Calculated properties

NaAsS2 (No. 14) was studied in PBE0, where its computed band gap Eg equals 2.69 eV. In the lab, it shows a band gap of 2.23 eV.
normal spinel MgAl2O4 was studied in HSE06, where its computed band gap Eg equals 7.21 eV.